Task: estimate the a learned potential, which relaxed it where DFT didn't result for As2OsTe2W2 in R-3m.
Answer: relaxed volume (MLIP only) 19.96 A^3/atom, MLIP formation energy of the MLIP-relaxed structure 0.087 eV per atom and energy above the convex hull after relaxation with a machine-learned potential alone 273 meV atom⁻¹

Task: estimate the r2SCAN+D4 result for PH3 in P213.
Answer: mass density 1.02 g/cm^3 and energy above the lowest-energy combination of other phases -20 meV atom⁻¹
When PH3 (phase not stated) is measured, the density is 0.896 g/cm³ (103 K).

Task: estimate the HSE result for CuI in Fm-3m.
Answer: calculated band gap 0.86 eV
Experimentally, CuI (cubic (Td)) has a band gap of 3.12 eV (single crystal, direct).

Task: estimate the r²SCAN result for KNi2Sn5As3 in R3m.
Answer: volume per atom 23.9 A^3/atom

Task: estimate the GGA-PBEsol result for AlFO in Pmmn (compare: mixture).
Answer: V_PBEsol 10.93 A^3/atom and PBEsol formation energy -3.248 eV per atom

Q: What does HSE give for ClHSr in P4/nmm?
A: The calculated band gap is 5.05 eV.

Q: What does r²SCAN give for Cu3F4H2O2 in P21/c?
A: The E_form is -1.44 eV per atom.

Task: estimate the r²SCAN result for hollandite-type Ir4KO8 in C2/m.
Answer: volume per atom 12.5 A^3/atom
As measured, Ir4KO8 (I4/m) has a volume of 12.23 Å³/atom (110 K, diffraction).

Q: What does r²SCAN give for copper gold oxide (Cu3Au2O6) in C2?
A: The degree of spin polarisation of a current flowing in the best direction is 0.0 %, the largest altermagnetic splitting between spin-up and spin-down bands is 0.00 eV, the average altermagnetic spin splitting is 0.000 eV and the energy of the lowest non-altermagnetic order relative to the lowest altermagnetic order is -8.2 meV per magnetic atom.

Q: What does r²SCAN give for U2Hf in P6/mmm (no spin)?
A: The E_form is 0.09 eV per atom.

Task: estimate the GGA-PBE result for lithium aluminum sulfide (Li5AlS4) in I-42m.
Answer: mass density 1.81 g/cm^3 and cohesive energy 3.63 eV per atom

Q: What does GGA-PBE give for KPt2Se3 in R-3m?
A: The mass density is 6.86 g/cm^3, the energy above the lowest-energy combination of other phases is -49 meV atom⁻¹ and the cohesive energy is 3.95 eV per atom.

Q: What does r2SCAN+D4 give for bulk Janus 3R-MoSSe?
A: The magnetic moment per atom is 0.00 μB per atom.

Task: estimate the r2SCAN+rVV10 result for Tl2CaTe2 in R-3m.
Answer: E_form -0.94 eV per atom

Task: estimate the r2SCAN+U result for manganese tin oxide (Mn2SnO4) in Imma.
Answer: E_form -1.99 eV per atom

Q: What does GGA-PBE give for potassium copper niobium selenide (K2CuNbSe4) in Fddd?
A: The volume per atom is 30.4 A^3/atom.

Task: estimate the r²SCAN result for potassium chromium fluoride (KCr2F6) in Cmcm.
Answer: calculated band gap 1.89 eV

Q: What does HSE give for molybdenum telluride (MoTe2) in P31m?
A: The calculated band gap is 0.00 eV.
In the lab, MoTe2 (2H, P63/mmc) shows a band gap of 1.0 eV (indirect, bulk).

Task: estimate the r2SCAN+rVV10 result for C6Cl2Pb in R-3m.
Answer: volume per atom 16.8 A^3/atom

Q: What does r2SCAN+D4 give for Sb2OCl8 in C2/m?
A: The E_form is -0.93 eV per atom.

Q: What does r2SCAN+rVV10 give for uranium oxide (U2O5) in Pbam?
A: The E_form is -3.50 eV per atom.

Q: What does r2SCAN linear response give for perovskite NaO3Os (transition: Néel)?
A: The linear-response Curie–Weiss temperature ΘCW is -626 K, the magnon bandwidth from linear-response theory is 228 meV and the magnon velocity vm calculated by the linear-response method is 79.2 km s⁻¹.

Q: What does GGA-PBE give for PrCoAl4 intermetallic in Pmma (remark: 4f moments left out)?
A: The magnetic moment per atom is 0.00 μB per atom.

Task: estimate the HSE result for ILaS in P63mc.
Answer: calculated band gap 3.56 eV

Q: What does r²SCAN give for monoclinic BiO3Sr?
A: The calculated band gap is 0.72 eV.

Task: estimate the r²SCAN result for La2Rh15In2 intermetallic in R-3m.
Answer: volume per atom 16.6 A^3/atom

Q: What does r²SCAN give for cerium platinum silicide (CePt2Si) in Cmcm?
A: The mass density is 11.89 g/cm^3, the energy above the lowest-energy combination of other phases is -28 meV atom⁻¹, the cohesive energy is 6.20 eV per atom and the D(EF) is 0.73 per eV per atom.

Q: What does r2SCAN+rVV10 give for mercury gold sulfide (Hg3Au2S4) in Pban?
A: The calculated band gap is 1.77 eV.

Q: What does HSE give for strontium tungsten molybdenum oxide (Sr6WMoO12) in R-3?
A: The calculated band gap is 4.08 eV.

Q: What does an optimally tuned hybrid (PBE-based) give for rubidium protactinium sulfide (RbPaS3) in Pm-3m?
A: The optimally tuned short-range exact-exchange fraction is 26.0 % and the second central moment of the Wannier function used in the tuning procedure is 2.52 Å².

Q: What does a relaxation time of 10 fs in r2SCAN with spin-orbit coupling give for CsSn in P42/nmc (temperature: 300, doping: 20)?
A: The maximum n-type power factor at 300 K (τ = 10 fs) is 16.2 μW/(cm K²) and the maximum p-type power factor at 300 K (τ = 10 fs) is 9.1 μW/(cm K²).

Task: estimate the GGA-PBE result for manganese tantalum oxide (MnTa3O6) in Immm.
Answer: mass density 9.68 g/cm^3, energy above the lowest-energy combination of other phases 168 meV atom⁻¹, cohesive energy 6.96 eV per atom and D(EF) 0.35 per eV per atom